crystal; symmetry; system; functional; remark; result; expt.
EuNi4C; P6/mmm; -; PBE+U; -; largest local magnetic moment (spin contribution) 6.710 Bohr magnetons; -
monoclinic Bi1 Mn1 S3; C2/m; +2.25% biaxial strain in (010), no Poisson relaxation; r2SCAN+rVV10; -; largest local magnetic moment (spin contribution) 3.093 Bohr magnetons; -
monoclinic Mn1 O7 Sb2 Zn1; C2; uniaxial [010] strain of +1.6%, laterally clamped; r²SCAN; -; "largest local magnetic moment (spin contribution) 4.542 Bohr magnetons; energy difference ΔE with respect to the unstrained lattice 0.693 meV/atom; uniaxial tensile stress (negative in compression) 1.272 GPa"; -
Be3TlNiF9; P-6c2; -; r²SCAN; -; largest local magnetic moment (spin contribution) 1.790 Bohr magnetons; -
cubic Cl3 Fe1; Pm-3m; under 4 GPa pressure; SCAN; -; largest local magnetic moment (spin contribution) 3.744 Bohr magnetons; Cl3 Fe1 (R-3) at ambient pressure: ordered moment = 4.3 μB (for Fe, 4.2 K)
rhombohedral Al2 La1 O6 Ti1; R32; -; HSE; -; largest local magnetic moment (spin contribution) 0.769 Bohr magnetons; -
rhombohedral Cd1 Cs4 F12 Ni3; R-3m; -; LAK; -; largest local magnetic moment (spin contribution) 1.765 Bohr magnetons; -
orthorhombic Al1 Fe1 O6 Ti2; Pmm2; -; r2SCAN+rVV10; doubtful; largest local magnetic moment (spin contribution) 3.804 Bohr magnetons; -
CrSBr; Pmmn; spins ferromagnetic; optB88-vdW; -; largest local magnetic moment (spin contribution) 3.045 Bohr magnetons; CrSBr (orthorhombic FeOCl-type, Pmmn): ordered moment = 3.09 μB (for Cr, 1.8 K, neutron powder diffraction)
cubic As6 Cd2 Ni3 Si3; I-43m; -; GGA-PBE; -; largest local magnetic moment (spin contribution) 0.000 Bohr magnetons; -
monoclinic Cr1 Na1 O8 S2; C2/m; -; PBE+U; -; largest local magnetic moment (spin contribution) 2.920 Bohr magnetons; -
Cr2TlO5; Pmn21; -; r²SCAN; -; largest local magnetic moment (spin contribution) 1.910 Bohr magnetons; -
Y4ZrCo25; Cmmm; -; GGA-PBE; -; largest local magnetic moment (spin contribution) 1.550 Bohr magnetons; -
hexagonal Ga2 Ge2 Ni7; P-6m2; -; GGA-PBE; -; largest local magnetic moment (spin contribution) 0.000 Bohr magnetons; -
Y2Mn2S7; Fd-3m; -; r²SCAN; -; largest local magnetic moment (spin contribution) 3.142 Bohr magnetons; -
WCrO6; P4/mmm; -1% biaxial strain in the (001) plane; r²SCAN; doubtful; "largest local magnetic moment (spin contribution) 0.486 Bohr magnetons; energy difference ΔE with respect to the unstrained lattice 5.500 meV/atom"; -
Sc3Ni2GeSi2; Cmcm; -; GGA-PBE; -; largest local magnetic moment (spin contribution) 0.000 Bohr magnetons; -
perovskite TlMnF3; -; -; GGA-PBE; -; largest local magnetic moment (spin contribution) 4.538 Bohr magnetons; ordered moment = 4.9 μB (cubic perovskite, for Mn, 4.2 K, neutron diffraction)
Li4CoF7; F-43m; -; r²SCAN; -; largest local magnetic moment (spin contribution) 3.231 Bohr magnetons; -
rhombohedral Al1 Gd1 O3; R-3c; -; HSE; -; largest local magnetic moment (spin contribution) 6.851 Bohr magnetons; Al1 Gd1 O3 (Pnma): ordered moment = 6.1 μB (for Gd, below 0.83 of the Néel temperature, neutron diffraction)
Na2Li2VO4; Cmcm; -; PBE+U; -; largest local magnetic moment (spin contribution) 0.960 Bohr magnetons; -
tetragonal As2 Ba1 Mn2; I4/mmm; +1% biaxial strain parallel to (001); GGA-PBEsol; -; "largest local magnetic moment (spin contribution) 3.247 Bohr magnetons; energy difference ΔE with respect to the unstrained lattice 1.148 meV/atom; mean in-plane stress (negative in compression) 0.940 GPa"; unstrained As2 Ba1 Mn2 (tetragonal ThCr2Si2-type, I4/mmm): ordered moment = 3.88 μB (for Mn, 10 K, neutron powder diffraction)
spinel ZnFe2O4; -; FM; r²SCAN; doubtful; largest local magnetic moment (spin contribution) 4.137 Bohr magnetons; ZnFe2O4 (Fd-3m): ordered moment = 3 μB (single crystal, for Fe, 6 K, single-crystal neutron diffraction)
wolframite NiWO4; -; -; HSEsol; -; largest local magnetic moment (spin contribution) 1.703 Bohr magnetons; ordered moment = 2.25 μB (for Ni, by neutron diffraction, on a single crystal)
Sc5Mn4Si6; Immm; -; GGA-PBE; -; largest local magnetic moment (spin contribution) 2.320 Bohr magnetons; -
trigonal S3 Se1 V1 Zr1; P3m1; -; DFT-LDA; -; largest local magnetic moment (spin contribution) 1.032 Bohr magnetons; -
FeVO4; Cmcm; +2.25% shear strain between [001] and [010]; GGA-PBE; not the ground state; "largest local magnetic moment (spin contribution) 3.965 Bohr magnetons; energy difference ΔE with respect to the unstrained lattice 1.123 meV/atom; shear component of the stress tensor 1.304 GPa"; unstrained FeVO4 (P-1): ordered moment = 4.51 μB (for Fe, the largest of three sites, along the ellipse's major axis, at 2 K, by neutron diffraction)
triclinic Cd1 Cr2 Ni1 O6; P1; -; r²SCAN; -; largest local magnetic moment (spin contribution) 2.270 Bohr magnetons; -
MgMn5S3Se3; P3m1; on the lattice of MgCd5S3Se3; GGA-PBE; -; largest local magnetic moment (spin contribution) 4.343 Bohr magnetons; -
FeZr2O5; Cmcm; -; r²SCAN; -; largest local magnetic moment (spin contribution) 3.650 Bohr magnetons; -
CrSbO4; Cmcm; -; GGA-PBE; not the ground state; largest local magnetic moment (spin contribution) 2.950 Bohr magnetons; -
rhombohedral Ca3 Fe1 Ga1 O6; R-3c; -; PBE+U; -; largest local magnetic moment (spin contribution) 4.220 Bohr magnetons; -